DFT results

With r2SCAN+rVV10, we obtain for Tl₂Hg₃S₄ [C2, monoclinic] a calculated band gap of 1.14 eV. Measurements on Tl2Hg3S4 (C2/c) find an optical gap of 2.05 eV (at an unstated temperature).
With HSE06, we obtain for KAcMo₂O₈ [P3̄m1, trigonal] a calculated band gap of 6.09 eV.
With PBE0, we obtain for RbBiF6 [R-3] a calculated band gap of 6.36 eV.
With HSE06, we obtain for Rb₂TlLuBr₆ [Fm3̄m, cubic] a calculated band gap of 4.36 eV.
With HSE06, we obtain for Cs₂HgTe [Fm3̄m, cubic] a calculated band gap of 2.44 eV.
Calculations on rhodium(III) oxide hydroxide [P2₁2₁2₁, orthorhombic] with HSE06 yield a calculated band gap of 2.77 eV.
Calculations on CrRuO₄ [P2/c, monoclinic] with r2SCAN+U yield a calculated band gap of 0.50 eV.
Calculations on ArCaSiF6 [F-43m] with PBE yield a calculated band gap of 7.36 eV.